First-principles data

crystal, space group, case, theory, volume [Å³/atom], experiment
ZrAl₄C₄, "P3̄m1, no. 164", -, MACE-MPA-0 (machine-learned potential), 12.0, -
Fe₁₇Eu₂B₃, "R3̄m, no. 166", -, PBE+U, 12.8, -
NbFeO₄, "Cmmm, no. 65", "AFM, alternating (010) planes", DFT (PBEsol), 11.0, NbFeO4 (P2/c): volume = 10.82 Å³/atom (diffraction)
Ga2Al3SbAs4, I-4m2, -, PET-OMat-S (machine-learned potential), 24.9, -
In₂NAs, "R3m, no. 160", under uniaxial strain of -2% in the [0001] direction, MACE-MPA-0 (machine-learned potential), 22.2, -
CoIr, "R3̄m, no. 166", under uniaxial strain of -2.4% in the [0001] direction, MACE-MPA-0 (machine-learned potential), 12.8, -
SnSi₂, "I4/mmm, no. 139", -, DFT (PBE), 19.9, -
Ba2TiNbO6, P4/mmm, -2% biaxial strain in the (001) plane, DFT-LDA, 12.5, -
Ni₃S₄, "Fd3̄m, no. 227", under uniaxial strain of +1.5% in the [111] direction, DFT (PBEsol), 14.5, unstrained Ni3S4 (Fd-3m): volume = 15.10 Å³/atom (diffraction)
cubic TiSrO₃, -, 6 GPa, DFT (PBEsol), 11.5, TiSrO3 (Pm-3m) at ambient pressure: volume = 11.91 Å³/atom (diffraction)
Ga₃ScMg₂O₈, "Cm, no. 8", biaxially strained by -1.5% in the (001) plane, DFT (PBE), 11.2, -
Mo₆TaTi, "P4/mmm, no. 123", under uniaxial strain of +1% in the [100] direction, EAM (force field), 16.1, -